Calculated properties

In experiments on unstrained MnCo2Sn (Fm-3m), the saturation moment per atom is 1.27 μB (saturation magnetisation). With r2SCAN+rVV10, we obtain for cubic MnCo₂Sn (space group Fm3̄m) (-3% uniaxial strain along [110]) a net magnetization of 1.29 μ_B/atom.
Calculations on rhombohedral HgSn₄S₅ (space group R3̄m) with DFT (LDA) yield a calculated band gap of 0.00 eV.
With Stillinger-Weber (force field), we obtain for tetragonal CdHgZn₂Se₄ (space group I4̄) an aggregate shear-wave velocity VS of 2.048 km s⁻¹ and a θD from the mean sound velocity of 232.5 K.
Calculations on hexagonal HfZr₂ (space group P6/mmm) (-1.5% biaxial strain in the (0001) plane, other dimensions held) with DFT-PBEsol (remark: without LO-TO splitting) yield a highest Γ-point phonon frequency of 176 cm^-1.